Calculated properties

At the GGA-PBEsol level, a neutral Ge-on-W antisite in WGeSi [I4mm] (27-atom cell) shows a mean outward shift of the defect site's first shell of neighbours of 0.056 Å and a largest shift of a host atom of 0.071 Å.
According to GGA-PBEsol, a neutral iron-site vacancy in tetragonal CuFeSe$_2$ [P$\bar{4}$2m] (32 atoms per supercell) has a mean outward shift of the defect site's first shell of neighbours of -0.051 Å and a largest shift of a host atom of 0.072 Å.
At the GGA-PBEsol level, a (11$\bar{2}$0)-oriented trigonal CHfMoN surface [P3m1] (7.4 Å thick layer) shows a density of states within about 0.2 eV of the Fermi level of 0.559 states/eV per atom.
According to GGA-PBE, a (010)-oriented orthorhombic Mo$_4$Ti surface [Fmmm] (4.5 Å thick layer) has a mean distance to the nearest neighbour of 2.563 Å, a distance between the film's outermost nuclei of 2.328 Å and a shortest distance between two atoms of 2.489 Å.
At the rSCAN level, a freestanding sheet of α-GeSe (thickness of 4 layers) shows a theoretical band gap of 1.10 eV. As measured, GeSe (Pnma) has a band gap of 1.26 eV (nanostructure, 4 layers, diffuse reflectance).
According to HSE, a (11$\bar{2}$0)-oriented rhombohedral KS$_2$Y surface [R$\bar{3}$m] (4.1 Å thick layer) has a theoretical band gap of 4.00 eV. When KS2Y (R-3m) is measured, the optical gap is 4.01 eV (at room temperature, from photoluminescence excitation spectra, on an Eu-doped single crystal).
At the GGA-PBE level, neutral nickel on the indium site in hexagonal BiInNi$_3$ [P$\bar{6}$m2] (30 atoms per supercell) shows a mean outward shift of the defect site's first shell of neighbours of -0.102 Å and a largest shift of a host atom of 0.110 Å.
According to WC, LaSiGeNbO8 [I-4m2] has a theoretical band gap of 2.34 eV.
According to HSE, a freestanding sheet of rhombohedral Sb$_2$Se$_2$Te [R$\bar{3}$m] (thickness of 2 layers) has a theoretical smallest direct gap of 0.901 eV.
According to GGA-PBE, hexagonal Al$_6$BaHfNi$_4$ [P6/mmm] has a density of states within about 0.4 eV of the Fermi level of 0.590 states/eV per atom.
According to GGA-PBE, a (010)-oriented monoclinic C$_6$NbTa$_5$ surface [C2/m] (14.3 Å thick layer) has a work function of 4.10 eV.
At the HSE06@PBE level, the (11-20) surface of Cd2SSe [R3m] (8.6 Å film) shows a theoretical smallest direct gap of 2.259 eV.
At the HSE level, a (001)-oriented monoclinic BiO$_2$Rb surface [C2/c] (10.1 Å thick layer) shows a theoretical smallest direct gap of 3.208 eV.
According to DFT-LDA, trigonal Mg$_2$S$_3$Se$_3$SnZn$_3$ [P31m] (remark: doubtful: it includes the strain energy of another functional's geometry) has a formation energy of -0.74 eV/atom.
At the PBEsol0 level, zinc-blende Si$_{0.5}$Ge$_{0.5}$ shows a theoretical widest gap near the Fermi level of 1.938 eV and a theoretical gap between filled and empty levels of 1.938 eV. As measured, Si0.5Ge0.5 (alloy, amorphous) has an optical gap of 1.43 eV (film, hydrogenated a-Si,Ge:H, about 50 at.% Ge, magnetron sputtered, Tauc plot).
At the GGA-PBE level, a (100)-oriented monoclinic MgO$_3$Si surface [C2/m] (12.6 Å thick layer) shows an ionization potential of 7.70 eV.
At the GGA-PBE level, L10 AuAg [P4/mmm] shows a lattice constant a of 2.945 Å, a lattice constant c of 4.110 Å, a density of 14.20 g/cm³, a mean distance to the nearest neighbour of 2.926 Å and a shortest distance between two atoms of 2.926 Å.
According to GGA-PBE, a (100)-oriented tetragonal AsCu$_2$ surface [P4/nmm] (9.6 Å thick layer) has a surface energy of 0.74 J/m2.
According to GGA-PBE, Ba2N [R-3m] has a lattice constant a of 4.025 Å, a lattice constant c of 22.77 Å, a density of 4.501 g/cm³, a mean distance to the nearest neighbour of 2.761 Å and a shortest distance between two atoms of 2.761 Å. In experiments on it, a = 4.029, c = 22.425 Å (293 K).
According to GGA-PBEsol, a neutral gallium-site vacancy (site 2 of 2) in trigonal Ga$_2$InN$_3$ [P3m1] (24 atoms per supercell) has a mean outward shift of the defect site's first shell of neighbours of 0.239 Å and a largest shift of a host atom of 0.240 Å.
According to PET-OMat-S (machine-learned potential), a (100)-oriented monoclinic Al$_3$Co$_2$ surface [C2/m] (3.7 Å thick layer) has a surface energy of 1.31 J/m2.
According to revTPSS, a freestanding sheet of monoclinic ordered Sn$_{0.75}$Ge$_{0.25}$O [P2$_1$] (thickness of 2 layers) has a theoretical band gap of 1.81 eV.
According to GGA-PBE, a substitutional silver impurity at the copper site in tetragonal CuO [P4$_2$/mmc] (x_Ag = 6.25%) (remark: doubtful: the average over energy may be far from the value at the Fermi level itself, and can even change the other way) has a density of states within about 0.4 eV of the Fermi level of 0.571 states/eV per atom.
According to HSE, trigonal Cd$_6$SSe$_3$Te$_2$ [P3m1] has a theoretical widest gap near the Fermi level of 0.937 eV and a theoretical gap between filled and empty levels of 0.937 eV.